Relaxed structures from a DFT study of I on Sb's site in GaSb (F-43m)

They can include metastable forms and reference structures, such as a clean host or a free molecule. Learned potentials proposed many of the starting structures, and made any amorphous part.

A periodic cell (Ga27ISb26, charge -3, net moment 1 μB), relaxed in HSE06:
54
Lattice="9.157 0 -9.157 0 9.157 -9.157 9.157 9.157 0" pbc="T T T"
Ga 15.226 15.262 -18.126
Sb 13.491 13.461 -17.059
Sb 16.959 16.95 -16.985
I 9.654 10.541 -15.582
Ga 15.214 12.322 -15.357
Ga 12.242 15.122 -15.413
Ga 9.196 6.255 -15.314
Ga 6.207 9.137 -15.34
Sb 10.886 7.745 -13.9
Sb 16.871 13.752 -13.851
Sb 13.786 16.692 -13.893
Sb 13.777 10.682 -13.83
Sb 10.669 13.834 -13.676
Sb 7.303 10.683 -13.409
Ga 9.235 9.121 -12.33
Ga 12.213 12.162 -12.287
Ga 15.327 15.225 -12.297
Ga 12.352 18.251 -12.319
Ga 9.221 3.171 -12.184
Ga 12.041 6.075 -12.177
Ga 15.234 9.178 -12.202
Sb 7.778 7.523 -10.759
Sb 13.776 13.695 -10.762
Sb 10.782 16.808 -10.759
Sb 13.752 7.553 -10.71
Sb 10.686 10.671 -10.715
Sb 16.861 10.681 -10.742
Sb 7.599 13.806 -10.613
Sb 10.928 4.31 -10.472
Sb 4.464 10.614 -10.546
Ga 6.231 9.076 -9.298
Ga 0.505 9.562 -9.254
Ga 9.297 5.962 -9.212
Ga 12.241 9.112 -9.212
Ga 9.175 12.224 -9.172
Ga 15.296 12.154 -9.201
Ga 12.28 15.25 -9.233
Ga 2.586 11.011 -8.632
Sb 7.572 4.633 -7.655
Sb 4.707 7.591 -7.728
Sb 10.688 7.613 -7.655
Sb 7.616 10.691 -7.675
Sb 13.742 10.666 -7.653
Sb 10.713 13.788 -7.662
Ga 3.208 9.475 -6.613
Ga 3.063 3.063 -6.123
Ga 6.088 6.13 -6.088
Ga 9.184 9.201 -6.133
Ga 8.531 3.52 -5.499
Sb 7.641 7.677 -4.587
Sb 10.721 10.692 -4.561
Sb 4.527 4.625 -4.544
Ga 9.151 6.182 -2.987
Ga 5.859 3.141 -2.784

A periodic cell (Ga27ISb26, charge +2), relaxed in DD-RSH-CAM:
54
Lattice="9.157 0 -9.157 0 9.157 -9.157 9.157 9.157 0" pbc="T T T"
I 10.69 10.609 -16.778
Sb 13.778 13.77 -16.72
Sb 16.779 16.767 -16.741
Sb 10.658 7.608 -13.703
Sb 7.621 10.66 -13.708
Sb 13.777 10.748 -13.692
Sb 10.754 13.77 -13.695
Sb 16.794 13.766 -13.724
Sb 13.753 16.815 -13.718
Ga 6.11 6.125 -12.203
Ga 9.176 9.175 -12.179
Ga 12.215 12.21 -12.153
Sb 10.632 4.611 -10.71
Sb 13.74 7.636 -10.667
Sb 7.625 7.656 -10.685
Sb 4.604 10.66 -10.698
Sb 10.693 10.685 -10.657
Sb 16.768 10.742 -10.705
Sb 7.645 13.733 -10.671
Sb 13.747 13.766 -10.675
Sb 10.726 16.768 -10.695
Ga 9.159 6.156 -9.156
Ga 9.159 12.206 -9.154
Ga 6.128 9.176 -9.138
Ga 12.215 9.154 -9.149
Ga 15.225 12.207 -9.145
Ga 12.199 15.236 -9.131
Sb 7.609 4.609 -7.681
Sb 4.607 7.606 -7.656
Sb 10.691 7.643 -7.625
Sb 7.654 10.684 -7.622
Sb 13.723 10.684 -7.627
Sb 10.69 13.708 -7.625
Ga 6.091 0.022 -6.11
Ga 3.063 3.05 -6.094
Ga 6.117 6.105 -6.076
Ga 12.223 6.158 -6.094
Ga 9.165 9.153 -6.103
Ga 6.16 12.209 -6.099
Ga 9.186 15.235 -6.112
Ga 9 3.255 -5.927
Ga 3.232 9.011 -5.922
Sb 4.581 4.576 -4.577
Sb 7.647 7.636 -4.577
Sb 10.685 10.684 -4.594
Ga 12.2 9.178 -3.068
Ga 9.168 12.207 -3.091
Ga 6.113 3.079 -3.045
Ga 3.084 6.107 -3.041
Ga 9.147 6.106 -3.047
Ga 6.115 9.131 -3.044
Ga 3.233 3.261 -0.167
Ga 9.001 9.013 -0.157
Ga 6.116 6.107 -0.01

A periodic cell (Ga27ISb26, charge +1, net moment 1 μB), relaxed in DD-RSH-CAM:
54
Lattice="9.157 0 -9.157 0 9.157 -9.157 9.157 9.157 0" pbc="T T T"
I 10.698 10.665 -16.775
Sb 13.764 13.765 -16.756
Sb 16.781 16.777 -16.743
Sb 10.661 7.623 -13.712
Sb 7.618 10.678 -13.703
Sb 13.761 10.732 -13.711
Sb 10.715 13.765 -13.71
Sb 16.794 13.754 -13.721
Sb 13.747 16.806 -13.723
Ga 6.115 6.123 -12.199
Ga 9.168 9.177 -12.186
Ga 12.209 12.219 -12.177
Sb 10.669 4.61 -10.695
Sb 7.64 7.649 -10.677
Sb 13.739 7.636 -10.675
Sb 4.609 10.677 -10.698
Sb 10.694 10.691 -10.665
Sb 16.779 10.732 -10.692
Sb 7.634 13.739 -10.68
Sb 13.75 13.754 -10.677
Sb 10.724 16.777 -10.69
Ga 9.158 12.213 -9.157
Ga 6.117 15.267 -9.161
Ga 6.091 3.06 -9.136
Ga 9.167 6.134 -9.146
Ga 6.129 9.176 -9.149
Ga 12.219 9.158 -9.149
Ga 12.209 15.239 -9.138
Sb 4.603 7.621 -7.658
Sb 7.618 4.611 -7.645
Sb 10.693 7.646 -7.622
Sb 7.649 10.69 -7.622
Sb 13.736 10.687 -7.624
Sb 10.69 13.721 -7.624
Ga 6.1 0.019 -6.094
Ga 3.064 3.051 -6.093
Ga 0.021 6.083 -6.103
Ga 6.103 6.108 -6.089
Ga 12.22 6.134 -6.095
Ga 9.164 9.157 -6.097
Ga 6.139 12.218 -6.106
Ga 9.011 3.187 -5.951
Ga 3.195 9.019 -5.965
Sb 4.584 4.581 -4.573
Sb 7.638 7.635 -4.577
Sb 10.689 10.687 -4.58
Ga 3.06 0.018 -3.057
Ga 0.021 3.06 -3.066
Ga 3.069 6.108 -3.052
Ga 6.108 3.06 -3.048
Ga 9.152 6.109 -3.043
Ga 6.113 9.146 -3.046
Ga 3.209 3.188 -0.145
Ga 9.032 9.023 -0.123

A periodic cell (Ga27ISb26), relaxed in DD-RSH-CAM:
54
Lattice="9.157 0 -9.157 0 9.157 -9.157 9.157 9.157 0" pbc="T T T"
Sb 13.827 13.895 -16.764
Sb 16.897 16.883 -16.704
Ga 18.206 15.159 -15.183
Sb 13.44 10.572 -14.028
Sb 10.636 7.514 -13.683
Sb 7.674 10.684 -13.679
Sb 16.717 13.586 -13.705
Sb 13.771 16.834 -13.712
Sb 10.71 13.898 -13.642
Ga 15.118 9.301 -12.346
Ga 12.174 12.139 -12.306
Ga 9.196 9.111 -12.169
Ga 6.152 12.238 -12.163
Ga 15.244 15.198 -12.229
Ga 18.182 12.02 -12.141
Sb 10.594 4.589 -10.818
Sb 13.773 13.584 -10.752
Sb 7.61 7.596 -10.706
Sb 13.734 7.67 -10.74
Sb 10.682 10.692 -10.674
Sb 16.852 10.325 -10.623
Sb 4.636 10.682 -10.642
Sb 7.669 13.789 -10.647
Sb 10.788 16.869 -10.582
Ga 15.338 12.019 -9.288
Ga 12.3 15.153 -9.255
Ga 9.152 6.081 -9.168
Ga 15.366 6.271 -9.179
Ga 12.217 9.145 -9.168
Ga 6.148 9.112 -9.119
Ga 9.183 12.233 -9.131
I 10.167 2.234 -8.142
Ga 1.023 8.654 -8.149
Sb 7.502 4.594 -7.722
Sb 4.637 7.519 -7.673
Sb 10.651 7.644 -7.662
Sb 7.64 10.694 -7.631
Sb 13.728 10.698 -7.649
Sb 10.692 13.789 -7.621
Ga 2.787 8.852 -6.37
Ga 6.116 0.068 -6.094
Ga 6.109 6.083 -6.079
Ga 12.212 6.205 -6.104
Ga 9.146 9.147 -6.095
Ga 6.004 12.136 -6.141
Ga 12.199 12.22 -6.116
Ga 8.932 3.4 -5.882
Sb 4.594 4.546 -4.567
Sb 7.574 7.676 -4.574
Sb 10.67 10.697 -4.586
Ga 3.074 0.063 -3.05
Ga 3.076 6.08 -3.055
Ga 9.137 6.273 -2.948
Ga 3.271 3.392 -0.226

A periodic cell (Ga27ISb26, charge -1, net moment 1 μB), relaxed in DD-RSH-CAM:
54
Lattice="9.157 0 -9.157 0 9.157 -9.157 9.157 9.157 0" pbc="T T T"
Sb 13.804 13.842 -16.787
Sb 16.851 16.88 -16.737
Ga 15.177 12.151 -15.277
Ga 18.205 15.206 -15.188
Sb 13.5 10.579 -13.97
Sb 10.654 7.566 -13.706
Sb 7.637 10.655 -13.678
Sb 16.744 13.602 -13.703
Sb 10.687 13.844 -13.666
Sb 13.753 16.791 -13.727
Ga 15.173 9.314 -12.291
Ga 12.194 12.153 -12.291
Ga 9.189 9.111 -12.169
Ga 6.145 12.228 -12.175
Ga 15.25 15.193 -12.223
Ga 18.196 12.03 -12.128
Sb 10.629 4.586 -10.812
Sb 7.624 7.583 -10.692
Sb 13.737 7.673 -10.737
Sb 4.643 10.657 -10.681
Sb 10.679 10.7 -10.676
Sb 13.775 13.6 -10.726
Sb 7.656 13.79 -10.662
Sb 16.905 10.334 -10.566
Sb 10.754 16.869 -10.622
Ga 15.348 12.029 -9.271
Ga 12.296 15.201 -9.257
Ga 9.162 6.053 -9.159
Ga 15.33 6.239 -9.169
Ga 12.215 9.151 -9.168
Ga 6.149 9.113 -9.127
Ga 9.181 12.25 -9.134
Ga 1.008 8.637 -8.158
I 10.185 2.259 -8.124
Sb 7.508 4.591 -7.688
Sb 4.613 7.573 -7.655
Sb 10.653 7.64 -7.66
Sb 7.64 10.702 -7.635
Sb 13.722 10.705 -7.641
Sb 10.688 13.82 -7.626
Ga 2.772 8.985 -6.381
Ga 6.085 0.025 -6.099
Ga 3.036 3.084 -6.12
Ga 6.096 6.108 -6.092
Ga 12.198 6.156 -6.119
Ga 9.147 9.153 -6.096
Ga 8.931 3.314 -5.887
Sb 4.594 4.564 -4.568
Sb 7.578 7.679 -4.571
Sb 10.676 10.704 -4.588
Ga 3.069 0.024 -3.076
Ga 3.065 6.103 -3.068
Ga 9.15 6.243 -2.984
Ga 3.269 3.308 -0.226

A periodic cell (Ga27ISb26, charge -2), relaxed in DD-RSH-CAM:
54
Lattice="9.157 0 -9.157 0 9.157 -9.157 9.157 9.157 0" pbc="T T T"
Ga 9.742 9.353 -17.74
Sb 13.901 13.789 -16.799
Sb 16.919 16.838 -16.788
Ga 11.605 9.35 -15.859
Ga 12.182 15.153 -15.286
Ga 15.244 18.198 -15.295
Ga 18.241 15.181 -15.182
Sb 13.466 10.371 -14.003
Sb 10.693 7.677 -13.862
Sb 7.561 10.56 -13.666
Sb 16.761 13.533 -13.717
Sb 13.737 16.671 -13.74
Sb 10.669 13.786 -13.567
Ga 12.212 6.219 -12.307
Ga 12.246 12.03 -12.325
Ga 9.189 9.036 -12.192
Ga 15.254 9.416 -12.218
Ga 6.112 12.214 -12.204
Ga 15.264 15.111 -12.21
Ga 12.186 18.196 -12.227
Sb 10.697 4.623 -10.855
Sb 4.655 10.56 -10.75
Sb 7.633 7.515 -10.68
Sb 13.8 7.678 -10.749
Sb 10.677 10.637 -10.688
Sb 13.759 13.534 -10.711
Sb 7.647 13.747 -10.664
Sb 10.697 16.829 -10.553
Sb 17.037 10.377 -10.439
Ga 15.361 6.227 -9.153
Ga 12.227 9.094 -9.176
Ga 15.377 12.031 -9.201
Ga 12.301 15.18 -9.223
Ga 9.188 5.99 -9.135
Ga 6.127 9.036 -9.12
Ga 9.175 12.187 -9.14
I 10.68 3.058 -7.634
Sb 7.466 4.629 -7.624
Sb 10.682 7.58 -7.633
Sb 4.455 7.686 -7.611
Sb 7.629 10.639 -7.633
Sb 13.741 10.638 -7.632
Sb 10.69 13.753 -7.626
Ga 6.013 6.221 -6.104
Ga 9.142 9.095 -6.087
Ga 5.986 12.029 -6.069
Ga 12.205 12.184 -6.113
Ga 8.791 3.349 -5.742
Sb 4.572 4.587 -4.59
Sb 10.691 10.636 -4.574
Sb 7.57 7.678 -4.512
Ga 9.161 6.225 -2.949
Ga 9.118 12.031 -2.945
Ga 3.418 3.347 -0.365

A periodic cell (Ga27ISb26, charge -4), relaxed in DD-RSH-CAM:
54
Lattice="9.157 0 -9.157 0 9.157 -9.157 9.157 9.157 0" pbc="T T T"
Ga 15.279 15.298 -18.095
Ga 11.613 11.274 -17.604
Sb 13.492 13.523 -17.095
Sb 17.022 16.992 -16.978
I 9.673 10.656 -15.426
Ga 15.163 12.294 -15.385
Ga 9.188 6.218 -15.314
Ga 6.233 9.148 -15.347
Sb 13.7 10.585 -13.953
Sb 10.894 7.721 -13.929
Sb 16.855 13.7 -13.861
Sb 13.798 16.706 -13.893
Sb 10.685 13.85 -13.686
Sb 7.262 10.669 -13.358
Ga 9.244 9.1 -12.362
Ga 12.22 12.111 -12.367
Ga 3.211 9.117 -12.29
Ga 15.325 15.199 -12.311
Ga 9.216 3.142 -12.153
Ga 12.061 6.074 -12.203
Ga 15.218 9.239 -12.23
Sb 7.769 7.521 -10.777
Sb 13.779 13.635 -10.803
Sb 13.787 7.556 -10.731
Sb 16.932 10.586 -10.694
Sb 10.685 10.666 -10.745
Sb 10.789 16.823 -10.742
Sb 7.597 13.824 -10.643
Sb 10.947 4.339 -10.483
Sb 4.352 10.65 -10.423
Ga 6.2 9.08 -9.315
Ga 12.308 15.227 -9.269
Ga 9.308 5.976 -9.217
Ga 12.256 9.115 -9.244
Ga 15.329 12.109 -9.239
Ga 9.17 12.231 -9.204
Ga 0.618 9.53 -9.087
Sb 7.623 4.57 -7.68
Sb 4.74 7.541 -7.732
Sb 10.684 7.65 -7.669
Sb 7.611 10.695 -7.7
Sb 13.749 10.665 -7.664
Sb 10.723 13.778 -7.685
Ga 3.064 9.353 -6.76
Ga 12.236 5.996 -6.273
Ga 3.076 3.071 -6.125
Ga 6.152 6.082 -6.111
Ga 9.172 9.218 -6.132
Ga 8.434 3.6 -5.381
Sb 7.635 7.686 -4.589
Sb 10.73 10.696 -4.562
Sb 4.571 4.613 -4.548
Ga 9.176 6.204 -2.994
Ga 5.8 3.105 -2.712

A periodic cell (Ga27ISb26, charge -3, net moment 1 μB), relaxed in DD-RSH-CAM:
54
Lattice="9.157 0 -9.157 0 9.157 -9.157 9.157 9.157 0" pbc="T T T"
Ga 15.225 15.255 -18.119
Sb 13.475 13.449 -17.071
Sb 16.964 16.956 -16.998
I 9.641 10.543 -15.575
Ga 15.211 12.326 -15.362
Ga 12.239 15.121 -15.422
Ga 9.2 6.263 -15.318
Ga 6.217 9.142 -15.344
Sb 10.899 7.751 -13.903
Sb 16.874 13.757 -13.854
Sb 13.794 16.686 -13.907
Sb 13.773 10.681 -13.832
Sb 10.677 13.828 -13.679
Sb 7.287 10.681 -13.393
Ga 9.239 9.127 -12.34
Ga 12.211 12.156 -12.285
Ga 15.326 15.226 -12.296
Ga 12.357 18.248 -12.328
Ga 9.225 3.175 -12.181
Ga 12.037 6.066 -12.175
Ga 15.233 9.179 -12.202
Sb 7.793 7.519 -10.769
Sb 13.775 13.692 -10.763
Sb 10.786 16.813 -10.755
Sb 13.755 7.545 -10.711
Sb 10.683 10.669 -10.712
Sb 16.862 10.68 -10.739
Sb 7.606 13.811 -10.615
Sb 10.939 4.296 -10.453
Sb 4.458 10.609 -10.539
Ga 6.24 9.072 -9.303
Ga 9.305 5.962 -9.208
Ga 12.244 9.113 -9.215
Ga 0.503 9.564 -9.248
Ga 15.291 12.149 -9.201
Ga 9.174 12.223 -9.17
Ga 12.279 15.248 -9.231
Ga 2.577 11.022 -8.625
Sb 7.576 4.625 -7.663
Sb 4.705 7.595 -7.73
Sb 10.688 7.624 -7.655
Sb 7.616 10.689 -7.674
Sb 10.712 13.786 -7.661
Sb 13.739 10.665 -7.65
Ga 3.2 9.475 -6.612
Ga 3.062 3.064 -6.122
Ga 6.093 6.129 -6.092
Ga 9.181 9.201 -6.129
Ga 8.514 3.528 -5.482
Sb 4.531 4.629 -4.551
Sb 7.639 7.675 -4.585
Sb 10.721 10.691 -4.561
Ga 9.156 6.183 -2.991
Ga 5.846 3.154 -2.772
